According to DFT-PBEsol, MoNbN2 (P-6) has a density of 8.230 g/cm³, a mean distance to the nearest neighbour of 2.042 Å, a lattice constant a of 5.145 Å, a lattice constant c of 5.725 Å and a mean distance from the Mo site to its first shell of neighbours of 2.058 Å.
At the DFT-PBE level, Ta2LiKO6 (R32) (1.5 GPa) shows a volume of 12.1 Å³ per atom.
According to DFT (r2SCAN), Ni5PdPt3Fe3 (Pm) (+0.5% uniaxial strain parallel to [100]) has a computed band gap of 0.00 eV.
According to DFT-PBE, Sn2Ni2TiHf (Pmn2_1) (+1.5% isotropic strain within the (100) plane) has a longest distance from Hf to its first shell of neighbours of 2.690 Å and a strain normal to the (100) plane of -1.056 %.
According to DFT-PBE, Cu4KAs2 (R-3m) has a lattice constant a of 4.140 Å, a lattice constant c of 26.21 Å, a density of 5.674 g/cm³, a mean distance to the nearest neighbour of 2.601 Å, a shortest distance from Cu to its first shell of neighbours of 2.451 Å and a longest distance from Cu to its first shell of neighbours of 3.089 Å. Experimentally, it has a = 4.12, c = 25.956 Å (CaCu4P2 type).
At the PBE0 level, InBi3S3Se3 (R3m) (-2% isotropic strain within the (001) plane) shows a computed band gap of 1.73 eV.
At the rSCAN level, InSc2YN4 (Pmm2) (+2% isotropic strain within the (001) plane) shows a volume of 12.9 Å³ per atom.
According to BLYP, a 2D sheet of YSb3Te6 (in the BiSb3Te6 lattice) (remark: doubtful) has an ionization potential of 5.01 eV.
According to DFT (LDA), MnIr (Cmmm) (remark: not the ground state) has a density of states within about 0.2 eV of the Fermi level of 1.000 states/eV per atom, a mean Fermi velocity of 4.444 10⁵ m/s, a spin polarisation near the Fermi level of 11.89 % and a largest spin moment on one atom of 3.242 μB.
According to DFT (r2SCAN), SnPb2Se3 (P-3m1) has a bulk modulus of 52 GPa.
At the LDA+SOC level, 1T-TiSe2 (-2.4% biaxial (0001) strain at constant perpendicular cell length) shows a density of states within about 0.2 eV of the Fermi level of 0.341 states/eV per atom and a mean Fermi velocity of 4.679 10⁵ m/s.
At the DFT (r2SCAN) level, PdPtGeSi (P2_1/m) (+1% biaxial (100) strain at constant perpendicular cell length) shows a density of states within about 0.2 eV of the Fermi level of 0.269 states/eV per atom, an energy relative to the unstrained cell of 3.194 meV/atom and a mean in-plane stress, positive in tension of 3.268 GPa.
According to DFT-PBE, CuMgCaS3 (P-62m) has a density of 2.948 g/cm³, a mean distance to the nearest neighbour of 2.398 Å, a lattice constant a of 6.324 Å and a lattice constant c of 7.288 Å.
According to DFT-PBEsol, In2Pt3 (P6_3/mmc) (-0.75% uniaxial strain parallel to [0001]) has a lattice constant a of 5.591 Å, a lattice constant c of 13.62 Å, a density of 14.68 g/cm³, a mean distance to the nearest neighbour of 2.737 Å, a shortest distance from In to its first shell of neighbours of 2.722 Å and a longest distance from In to its first shell of neighbours of 2.883 Å. In the lab, unstrained In2Pt3 (hexagonal Pt3Tl2 type, P63/mmc) shows a = 5.576, c = 13.692 Å (300 K, x-ray powder diffraction).
At the HSE03 level, CuNa4KSb2 (R-3m) shows a computed band gap of 1.07 eV.
At the PET-OMAD-S (machine-learned potential) level, NbMoCN (P3m1) shows a formation energy of -0.70 eV per atom.
According to DFT-PBEsol, RhCu (P-6m2) (+2% biaxial strain in the (0001) plane) has a volume of 13.0 Å³ per atom.
At the WC level, Ruddlesden-Popper Mo2Sr3O7 (+2% isotropic strain within the (001) plane) shows a density of states within about 0.4 eV of the Fermi level of 0.357 states/eV per atom.
According to DFT-PBE, NaHHf2O5 (Cm) has a density of 6.530 g/cm³, a mean distance to the nearest neighbour of 1.822 Å, a lattice constant a of 18.04 Å, a lattice constant b of 3.833 Å, a lattice constant c of 3.410 Å and a β of the conventional cell of 96.26 °.
According to EAM (force field), Mo2W3 (C2/m) (+2% isotropic strain within the (010) plane) has a volume of 16.2 Å³ per atom.
According to DFT-PBEsol, MgZn2Se3 (Imm2) has a hole mass (harmonic mean over directions) of 0.300 m_e, a shear modulus (Hill average) of 22.27 GPa, a Young's modulus (Hill average) of 59.27 GPa, a Poisson's ratio (Hill average) of 0.331 and a longitudinal speed of sound in a polycrystal of 4.383 km/s.
At the DFT (r2SCAN) level, GaInN2 (R3m) (-3.6% isotropic strain within the (0001) plane) shows a computed smallest direct gap of 0.370 eV. In the lab, In0.5Ga0.5N (alloy, wurtzite, P63mc) shows a band gap of 1.75 eV (film, 295 K, optical absorption).
According to Stillinger-Weber (force field), HgCdSTe (R3m) has a lowest optical phonon at the zone centre (negative if imaginary) of 55.76 cm⁻¹.
According to DFT (r2SCAN), elpasolite (AlNaK2F6) (+1% isotropic strain within the (111) plane) has a mean electron effective mass of 0.54 electron masses.
At the DFT-PBE level, Al2Y (Fd-3m) (-0.5% isotropic strain within the (001) plane) shows a density of 3.920 g/cm³, a mean distance to the nearest neighbour of 2.930 Å, a shortest distance from Al to its first shell of neighbours of 2.770 Å, a longest distance from Al to its first shell of neighbours of 2.780 Å and a strain normal to the (001) plane of 0.197 %. Experimentally, unstrained Al2Y (Fd-3m) has a density of 3.933 g/cm³ (X-ray density).
According to DFT-PBEsol, alpha-quartz SiO2 (8 GPa) has a volume of 10.9 Å³ per atom. Experiment gives SiO2 (P3121) at ambient pressure a volume of 12.56 Å³/atom (diffraction).
At the PET-MAD-S 1.6 (machine-learned potential) level, Ti2SrBaO6 (Pmm2) (3 GPa) shows a volume of 12.2 Å³ per atom.
According to PET-OMAD-S (machine-learned potential), In2NAs (P-4m2) has a shear modulus (Hill average) of 32.64 GPa, a Young's modulus (Hill average) of 86.42 GPa, an elastic constant C11 of 141.9 GPa, an elastic constant C12 of 38.54 GPa, an elastic constant C13 of 65.19 GPa and an elastic constant C33 of 113.5 GPa.
According to PBE+D2, LiFePO4 (Pnma) (remark: not the ground state) has a largest spin moment on one atom of 3.336 μB. Measurements on LiFePO4 (Pnma) find an ordered moment of 3.93 μB (olivine, single crystal, for Fe, 10 K, single-crystal neutron diffraction).
At the DFT-PBE level, TaSn2LaO6 (C2/m) shows a volume of 16.0 Å³ per atom.
At the DFT-PBE level, Mn3Zr3Ge2Si (P-62m) shows a lattice constant a of 6.704 Å and a lattice constant c of 3.792 Å.
According to DFT-PBE, Pt2CuIn (P4/mmm) (-2% uniaxial strain along [100]) has a volume of 15.8 Å³ per atom.